Bi2O2Se in I4/mmm; PBE0@PBE; calculated bandgap: 1.8 eV
ZrTa2C3 in P-3m1, +1.6% uniaxial strain along [0001]; r2SCAN+SOC; calculated bandgap: 0.0 eV
hexagonal GaP; HSE03; calculated bandgap: 1.9 eV [expt.: GaP (P63mc): band gap = 2.19 eV (nanostructure, film, 10 K, photoluminescence excitation)]
ZrNbSiGe in Pmm2; GGA-PBEsol; calculated bandgap: 0.0 eV